| Crystal | Symmetry | Method | Volume [Å³ per atom] | experimental value |
|---|---|---|---|---|
| PtLaSb | P6_3mc, no. 186 | DFT (PBE) | 27.9 | - |
| KCuWS4 | I-4 | HSEsol | 24.5 | - |
| cubic spinel In5AgS8 | F-43m, no. 216 | r2SCAN meta-GGA | 23.0 | - |
| CuRb2Br2Cl2 | Cmce, no. 64 | r2SCAN+rVV10 | 29.4 | volume 30.52 Å³/atom (diffraction) |
| ScCoLa2O6 | P2_1/c, no. 14 | DFT (PBE) | 12.2 | - |
| Mn3Ge2Sb | P63/mmc | r2SCAN meta-GGA | 18.1 | - |
| NbMnO4 | C2/m, no. 12 | r2SCAN+U | 12.9 | - |
| orthorhombic lithium thiogallate | - | r2SCANh | 20.0 | volume 20.01 Å³/atom (diffraction) |
| K2Fe6O9 | C2 | r2SCAN+U | 15.0 | - |
| WGdB3 | P2_1/m, no. 11 | DFT (PBE) | 11.7 | - |
| OsFeBa2O6 | Fm-3m, no. 225 | r2SCAN+U | 13.0 | - |
| SnHgBaTe4 | I-4, no. 82 | r2SCAN+rVV10 | 37.9 | - |
| TiMnI2Cl2 | P-3m1, no. 164 | HSE06 hybrid DFT | 32.0 | - |
| MnCdOF2 | Cc, no. 9 | r2SCAN+U | 13.7 | - |
| GeF3 | Fm-3m, no. 225 | HSE06 hybrid DFT | 16.5 | - |
| HgK2GeS4 | I-42m, no. 121 | HSEsol | 24.1 | - |